Within HSE06, BiCdO2I (P4/nmm) is found to have a calculated E_gap of 0.00 eV. In experiments on BiCdO2I (alloy, I4/mmm), the band gap is 2.52 eV (nanostructure, optical absorption edge).
Within r²SCAN, the barium chromium ruthenium oxide Ba2CrRuO6 (Fm-3m) is found to have a calculated E_gap of 0.88 eV.